First-principles data

LDA predicts that tetragonal Sr₂AlNbO₆ (space group P4/mmm) (remark: doubtful: it includes the strain energy of another functional's geometry) has a formation energy of -3.4 eV per atom.

PET-OMat-S (machine-learned potential) predicts that Li4Pd2GaAl (space group P-6m2) has a formation energy of -0.5 eV per atom.

optB86b-vdW gives Pt4Zn3Al (space group I4/mmm) a formation energy of -0.7 eV per atom.

mBEEF predicts that monoclinic Mo₄CrW₅Co₂ (space group C2/m) (remark: doubtful: it includes the strain energy of another functional's geometry) has a formation energy of 0.3 eV per atom.

MS-B86bl predicts that orthorhombic NbWIrCu (space group Pmm2) (remark: doubtful: it includes the strain energy of another functional's geometry) has a formation energy of -0.1 eV per atom.

PET-OMat-S (machine-learned potential) gives tetragonal MnFe₄Pt₁₅ (space group P4/mmm) a formation energy of -0.2 eV per atom.

PBEsol gives HgSn2Se3 (space group I4/mmm) a formation energy of -0.3 eV per atom.

r2SCAN gives orthorhombic Ta₃Pb₃C₄Ge₂ (space group Pmm2) (remark: doubtful: it includes the strain energy of another functional's geometry) a formation energy of 0.9 eV per atom.

LDA predicts that tetragonal HgWO₄ (space group I4₁/a) (remark: doubtful: it includes the strain energy of another functional's geometry) has a formation energy of -1.8 eV per atom. In experiments on HgWO4 (C2/c), the formation enthalpy is -937 kJ/mol (298 K).

PBEsol gives trigonal Y₃As₂Bi (space group P3̄m1) a formation energy of -1.4 eV per atom.

r2SCAN gives orthorhombic VGa₂ (space group Fddd) a formation energy of -0.1 eV per atom.

PBEsol predicts that BaO6Br2 (space group C2/c) has a formation energy of -0.8 eV per atom. Experiment gives BaO6Br2 (C2/c) a formation enthalpy of -752.7 kJ/mol (compiled standard thermochemical table).